Calculated properties

Co1 Fe1 Pt1 (Imm2), +2% uniaxial deformation along [010], cell otherwise fixed by DFT (PBEsol) → mean distance to the nearest neighbour 2.577 Å, shortest distance from Pt to its first shell of neighbours 2.599 Å, longest distance from Pt to its first shell of neighbours 2.632 Å
B1 C2 N1 (P222_1), biaxially strained by -1.6% in the (010) plane by DFT (r2SCAN) → calculated band gap 2.50 eV; vs experiment: unstrained B1 C2 N1 (phase not stated): band gap 2.0 eV
Zr3TiO8 (C222), -2.25% biaxial strain in the (100) plane by DFT (PBEsol) → calculated smallest direct gap 2.862 eV
FeCo4Ni3 (P3m1), +3.6% shear strain between [11-20] and [1-100] by DFT (PBEsol) → magnetic moment 1.33 μB per atom
Sn2GeSiO8 (P2/m), +1.5% biaxial strain in the (001) plane by DFT (PBE) → lattice constant a 4.661 Å, lattice constant b 3.076 Å, lattice constant c 9.049 Å, density 5.968 g/cm³, mean distance to the nearest neighbour 1.908 Å, shortest distance from Si to its first shell of neighbours 1.766 Å
Ge1 Nb1 Si1 Ta1 (Pmm2), external pressure of 10 GPa by BLYP → density of states within about 0.2 eV of the Fermi level 0.370 states/eV per atom
Sc2Al3BN6 (P3m1), on the lattice of Ga2Al3BN6 by DFT (PBE) → calculated smallest direct gap 2.124 eV
Mn2 O8 S1 Se1 (Amm2), biaxially strained by +2% in the (001) plane by CHGNet 0.3.0 (machine-learned potential) → volume 13.6 Å³ per atom
Co1 Fe1 O2 (P3m1) by MACE-MPA-0 (machine-learned potential) (remark: without LO-TO splitting) → highest zone-center phonon 475 cm⁻¹
Al1 In3 N2 P2 (P3m1), at the lattice parameters of Ga3AlN2P2 by DFT (PBEsol) → mean distance to the nearest neighbour 2.095 Å, mean distance from the In site to its first shell of neighbours 2.065 Å
C2 Co3 Mg2 Ni3 (P-4m2), under biaxial strain of +3% in the (001) plane, other dimensions fixed by DFT (LDA) → mean distance to the nearest neighbour 2.041 Å, shortest distance from Ni to its first shell of neighbours 1.868 Å, longest distance from Ni to its first shell of neighbours 1.910 Å
ordered Ge0.3Si0.7 (Cm), strained +4.5% in shear between [001] and [010] by DFT (LDA) → mean distance to the nearest neighbour 2.344 Å, shortest distance from Si to its first shell of neighbours 2.335 Å, longest distance from Si to its first shell of neighbours 2.388 Å
Mg2 O6 Ti1 Zr1 (P4/mmm) by DFT (PBEsol) → density 3.813 g/cm³, mean distance to the nearest neighbour 2.071 Å, lattice constant a 3.965 Å, lattice constant c 7.858 Å, mean distance from the Mg site to its 12 nearest neighbours 2.801 Å
C2 Fe17 Sm2 (C2/m) by DFT (PBE) → lattice constant a 9.632 Å, lattice constant b 8.683 Å, lattice constant c 6.483 Å, β of the conventional cell 98.50 °
As7 Co9 Hf5 (Amm2) by DFT (PBE) → formation energy -0.57 eV per atom
InGa5As6 (P3m1) by DFT (PBEsol) → shear modulus (Hill average) 37.31 GPa, Young's modulus (Hill average) 93.80 GPa, elastic constant C11 118.3 GPa, elastic constant C12 43.69 GPa, elastic constant C13 28.54 GPa, elastic constant C33 140.8 GPa
Be12 Pt1 (I4/mmm), +2.25% uniaxial deformation along [001], cell otherwise fixed by CHGNet 0.3.0 (machine-learned potential) (remark: without LO-TO splitting) → highest zone-center phonon 616 cm⁻¹
Sn2Si3 (Cm), +1% biaxial strain in the (001) plane by GFN1-xTB (tight binding) → volume 26.0 Å³ per atom
ordered CdTe0.5S0.5 (P-4m2) by DFT (PBEsol) (remark: doubtful: it includes the strain energy of another functional's geometry) → formation energy -0.46 eV per atom
Mo1 S2 Se2 W1 (P-6m2), biaxially strained by -3% in the (0001) plane by GFN1-xTB (tight binding) (remark: doubtful: it relaxed to a cell whose proportions differ from the given one's by over 8%) → energy relative to the unstrained cell 21.11 meV/atom, mean in-plane stress, positive in tension -6.549 GPa
Cd3 S4 Se3 Zn4 (R3m) by SevenNet-l3i5+D3(BJ) (machine-learned potential) → shear modulus (Hill average) 15.73 GPa, Young's modulus (Hill average) 43.54 GPa, elastic constant C11 86.93 GPa, elastic constant C12 49.32 GPa, elastic constant C13 44.84 GPa, elastic constant C33 110.8 GPa
ZrNbC2 (P4/mmm) by DFT (PBEsol) → elastic constant C13 108.7 GPa, elastic constant C33 627.4 GPa, elastic constant C44 174.9 GPa, Poisson's ratio (Hill average) 0.208, longitudinal speed of sound in a polycrystal 8.617 km/s, transverse speed of sound in a polycrystal 5.234 km/s
As2 Nb1 (C2/m), ε_[100] = -0.5%, uniaxial by DFT (PBEsol) → calculated band gap 0.00 eV; vs experiment: unstrained As2 Nb1 (C2/m): band gap 0 eV (a metal, no gap)
O5 Sb1 Ta1 (I4mm), external pressure of 7.5 GPa by DFT (PBEsol) → volume 17.4 Å³ per atom